DFT results

ordered Sc₁.₅Ga₀.₅N (P6₃/mmc, hexagonal) by r2SCAN => phonon-limited resistivity at 300 K along the best direction in r2SCAN, with any correction for spin-orbit coupling 33.96 μΩ cm
In7AlAs8 (F-43m) by r2SCAN => net moment 0.00 μB per atom
BiNbO₄ (bismuth orthoniobate) (Pnna, orthorhombic) by HSE06 => volume 14.0 Å³ per atom [lab value: volume = 13.83 Å³/atom (diffraction)]
Sc₃Te₂S₂ (C2/m, monoclinic) by G0W0@r2SCAN => lifetime of electrons at 2 eV by G0W0 2.1 fs, inelastic mean free path of electrons at 2 eV by G0W0 0.3 nm, inelastic mean free path of electrons at 5 eV by G0W0 0.7 nm, lifetime of holes at 2 eV by G0W0 9.4 fs, inelastic mean free path of holes at 2 eV by G0W0 3.0 nm
AgZnInSe₃ (I4̄2d, tetragonal) by r2SCAN+rVV10 => volume 25.7 Å³ per atom
PdGeSe (P2₁3, cubic) by r2SCAN+rVV10 => volume 18.5 Å³ per atom
AuSbF6 (P-1) by PBE0 => energy of formation -1.90 eV per atom
Sr3ScGaO6 (R-3c), temperature: 300 by Boltzmann equation in PET-OMat, on a structure that the potential relaxed and DFT didn't => share of the lattice thermal conductivity that is tunnelling between modes at 300 K by the Boltzmann equation in a learned potential 15.11 %, share of the heat-carrying phonons' scattering that is by four-phonon collisions at 300 K by the Boltzmann equation in a learned potential 5.6 %, free path beyond which half of the heat is carried at 300 K by the Boltzmann equation in a learned potential 15.2 nm, lattice thermal conductivity along a at 300 K by the Boltzmann equation in a learned potential 3.82 W/(m K), lattice thermal conductivity along b at 300 K by the Boltzmann equation in a learned potential 3.82 W/(m K), lattice thermal conductivity along c at 300 K by the Boltzmann equation in a learned potential 6.91 W/(m K)
Na₄Zn₃S₅ (C2, monoclinic) by r2SCAN => energy of formation -1.08 eV per atom
ordered ZnSn₀.₅Si₀.₅N₂ (Pmn2₁, orthorhombic) by Boltzmann equation in r2SCAN => share of the lattice thermal conductivity that is tunnelling between modes at 300 K by the Boltzmann equation in r2SCAN 0.40 %, ratio of the best direction's lattice thermal conductivity to the worst's at 300 K by the Boltzmann equation in r2SCAN 1.26, lattice thermal conductivity in its worst direction at 300 K by the Boltzmann equation in r2SCAN 33.26 W/(m K), mean width of the phonons, as a share of their frequency, at 300 K by the Boltzmann equation in r2SCAN 0.69 %, mean lattice thermal conductivity in r2SCAN at 300 K 38.5 W/(m K)
AuSeO₃ (P1̄, triclinic), (010) surface plane by r2SCAN+rVV10 => ionization potential 6.23 eV
RbNaO (P4/nmm, tetragonal) by r2SCAN+rVV10 => energy of formation -1.27 eV per atom